| Formula | Method | Spin moment of Ir [μB] | experiment |
|---|---|---|---|
| honeycomb IrLi2O3 | revPBE+D3 | 0.47 | ordered moment = 0.4 μB (for Ir, 5.9 K, neutron powder diffraction) |
| post-perovskite CaIrO3 | GGA-PBE | 0.34 | - |